Computed values

Cu2SiSe3 in P21/c by r²SCAN-L → calculated smallest direct gap 1.044 eV
monoclinic C₄HN₅ in P2₁/c, monoclinic by HLE16 → calculated smallest direct gap 4.241 eV
orthorhombic Zn₃Hg₂MgS₆ in Pmm2, orthorhombic, P = 2 GPa by HSE → calculated smallest direct gap 2.084 eV
Hf₃TeSeS₄, two-dimensional crystal by HSE06@PBE → calculated smallest direct gap 2.286 eV
rhombohedral PbSnSr₈O₁₂ in R3̄, rhombohedral, -2% uniaxial strain parallel to [112̄0] by HSE → calculated smallest direct gap 3.951 eV, median energy of the optical transitions 9.999 eV
dimorphite (As₄S₃), P = 2 GPa by HSE06+D3 → calculated smallest direct gap 2.495 eV
orthorhombic Ag₂GeS₃ in Cmc2₁, orthorhombic, under biaxial strain of +2.4% in the (100) plane by r²SCAN → calculated smallest direct gap 1.003 eV; vs expt.: unstrained Ag2GeS3 (Cmc21): smallest direct gap = 2.13 eV (powder, UV-vis diffuse reflectance)
marcasite FeS2 in Pnnm, +2.4% uniaxial strain along [010] by r²SCAN → calculated smallest direct gap 1.615 eV
triclinic C₁₆H₄Cl₄N₄ in P1̄, triclinic, under biaxial strain of +0.5% in the (010) plane by PBEsol0 → calculated smallest direct gap 2.975 eV
SrTiV2O8 in P-3m1, started as P-3m1 by HSE → calculated smallest direct gap 3.810 eV
rhombohedral In₂MgS₄ in R3̄m, rhombohedral by HSE06+D3 → calculated smallest direct gap 2.154 eV, shear modulus (Hill average) 16.41 GPa, Young's modulus (Hill average) 41.66 GPa, elastic constant C11 87.45 GPa, elastic constant C12 33.91 GPa, elastic constant C13 9.46 GPa
triclinic C₄H₅F₃O₃ in P1̄, triclinic, P = 1.5 GPa by TPSSh → calculated smallest direct gap 6.289 eV
trigonal HgSe in P3₂21, trigonal, +1.6% uniaxial strain parallel to [11̄00] by TASK → calculated smallest direct gap 2.139 eV; vs expt.: unstrained HgSe (F-43m): band gap = 0.0 eV (zero-gap material)
monoclinic S in C2/c, monoclinic, under biaxial strain of -0.75% in the (100) plane by GLLB-SC → calculated smallest direct gap 3.702 eV
tetragonal TiHfCa₂O₆ in I4/m, tetragonal, P = 6 GPa by PBE0 → calculated smallest direct gap 5.416 eV
rhombohedral Sc₂MgGeO₆ in R3, rhombohedral, at the lattice parameters of MgSc₂HfO₆ by HSE → calculated smallest direct gap 5.508 eV
CaSbO3 in R-3, on the lattice of CaBiO3 by GGA-PBEsol → calculated smallest direct gap 1.701 eV
tetragonal TiZr₂HfO₈ in I4/mmm, tetragonal by GW (G0W0@r²SCAN) → calculated smallest direct gap 3.124 eV, median energy of the optical transitions 9.024 eV
rhombohedral GaIn₃Ge₄O₁₄ in R3̄m, rhombohedral by B3PW91 → calculated smallest direct gap 3.324 eV
Sr4As2ClBr in P-1, at 6 GPa by HSE → calculated smallest direct gap 0.811 eV, hole mass (harmonic mean over directions) 0.310 m_e
orthorhombic PdCs₂O₂ in Immm, orthorhombic by HSE → calculated smallest direct gap 2.643 eV
monoclinic C₆H₉N₃Se₂ in P2₁, monoclinic by SCAN0 → calculated smallest direct gap 2.948 eV
CuScSe2 in P3m1 by HSE → calculated smallest direct gap 2.334 eV, hole mass (harmonic mean over directions) 0.452 m_e
tetragonal CdPb₅Se₃S₃ in P4/mmm, tetragonal by HSE → calculated smallest direct gap 0.768 eV, hole mass (harmonic mean over directions) 0.142 m_e
BiOF in R-3m by HSE → calculated smallest direct gap 4.526 eV, shear modulus (Hill average) 33.41 GPa, Young's modulus (Hill average) 84.82 GPa, elastic constant C11 139.9 GPa, elastic constant C12 55.24 GPa, elastic constant C13 34.46 GPa; vs expt.: BiOF (P4/nmm): band gap = 3.4 eV
triclinic C₆H₈B₂O₄ in P1̄, triclinic, under biaxial strain of -1.2% in the (010) plane by HSE06+D3 → calculated smallest direct gap 4.453 eV, energy relative to the unstrained cell 0.400 meV/atom, mean in-plane stress, positive in tension -0.430 GPa
AgCd2GaS4 in Pmn21, -3.6% uniaxial strain along [001], other dimensions held by HSE12s → calculated smallest direct gap 2.524 eV; vs expt.: unstrained AgCd2GaS4 (orthorhombic, Pmn21): optical gap = 2.15 eV (300 K)
hexagonal BiNaRb₂ in P6₃/mmc, hexagonal, at the lattice parameters of K₂NaBi by B3LYP → calculated smallest direct gap 0.967 eV
MgHfTiO5 in Cmc21, +2.4% biaxial strain in the (001) plane by optB88-vdW → calculated smallest direct gap 3.216 eV
monoclinic BiO₂ in C2/c, monoclinic by r²SCAN → calculated smallest direct gap 1.670 eV; vs expt.: optical gap = 2.0 eV (monoclinic, powder, UV-Vis diffuse reflectance)
monoclinic C₆H₄S₄ in P2₁/c, monoclinic, P = 6 GPa by DD-RSH-CAM → calculated smallest direct gap 2.092 eV
orthorhombic Zn₄SSe₂Te in C222, orthorhombic by HSE → calculated smallest direct gap 2.312 eV